Simulation summary

OFR2 predicts that γ-As2Rh2Sr (uniaxial [001] strain of +3.6%) has a computed electronic band gap of 0.00 eV.
rev-vdW-DF2 predicts that ordered In0.5Ga0.5Bi (I-42d, no. 122) has a N(E) within ~0.2 eV of E_F of 0.088 states/eV per atom.
r²SCAN predicts that CdZn2Te3 (Cc) (+0.75% biaxial strain in the (001) plane) has a longest Te–neighbour distance in the first coordination sphere of 2.841 angstrom and a lattice strain Δd/d_0 of the (001) planes of -0.493 %.
GGA-PBEsol predicts that VRh (Cmmm) has a polycrystalline transverse sound velocity of 3.134 km s⁻¹ and a Debye temperature from elastic wave velocities of 443.5 K.
r²SCAN gives Sr2CaAu3Si6 (C2/m) (on the lattice of Sr2CaPd3Si6) (remark: doubtful: it relaxed to a cell whose proportions differ from the given one's by over 8%; without LO-TO splitting) a highest phonon wavenumber at q = 0 (without LO–TO splitting) of 323 1/cm.
optB86b-vdW predicts that Co3IrGeSi3 (R3) (remark: doubtful: it includes the strain energy of another functional's geometry) has a heat of formation of -0.47 eV atom⁻¹.
SevenNet-0 (machine-learned potential) predicts that AgInSTe (I212121, no. 24) has a G_H of 9.37 GPa, a Young's modulus (Voigt–Reuss–Hill average) of 25.96 GPa, a Γ-point frequency of the computational cell's topmost phonon branch of 248.6 1/cm, a Poisson's ratio ν_H in the Hill approximation of 0.385, a longitudinal acoustic velocity (polycrystalline average) of 3.085 km s⁻¹ and a polycrystalline transverse sound velocity of 1.333 km s⁻¹.
LDA predicts that ilmenite MgO3Sn has a heat of formation of -2.45 eV atom⁻¹.
Experimentally, Mg0.4Cd0.6Te (alloy, F-43m) has a band gap of 2.35 eV (film, 5 K). DD-r²SCANH predicts that ordered Mg0.4Cd0.6Te (R3m, no. 160) ((10-10) biaxial strain, ε = -3%) has a computed electronic band gap of 2.29 eV.
PET-OMat-S (machine-learned potential) predicts that B7NP6 (I-4m2, no. 119) has a heat of formation of -0.34 eV atom⁻¹.
GGA-PBEsol predicts that CGeTi2 MAX phase (P63/mmc, no. 194) ((10-10) biaxial strain, ε = +1.5%) has an electron-phonon coupling constant λ of 0.317 and an electron mean free path at room temperature of 8.170 nm.
PET-MAD-S 1.6 (machine-learned potential) gives Ga2AlB3N2P4 (Cm) a volume per atom of 13.1 Å³ per atom.
HSE predicts that In2PtSc3 (P4/mmm, no. 123) has a frequency of the lowest Γ-point optical mode (negative values denote imaginary frequencies) of 50.14 1/cm.
r²SCAN predicts that As2Cd (I4122, no. 98) (remark: without LO-TO splitting) has a highest phonon wavenumber at q = 0 (without LO–TO splitting) of 255 1/cm.
r²SCAN predicts that FH2Li3 (Immm, no. 71) (remark: without LO-TO splitting) has a highest phonon wavenumber at q = 0 (without LO–TO splitting) of 1043 1/cm.
r²SCAN gives ordered Mg0.5Cd0.5Se (P-4m2, no. 115) a G_H of 16.46 GPa, a Young's modulus (Voigt–Reuss–Hill average) of 44.59 GPa, a Γ-point frequency of the computational cell's topmost phonon branch of 288.4 1/cm, an excess enthalpy over a mechanical mixture of F-43m MgSe and F-43m CdSe of 1.663 meV per atom, a Poisson's ratio ν_H in the Hill approximation of 0.354 and a longitudinal acoustic velocity (polycrystalline average) of 4.051 km s⁻¹.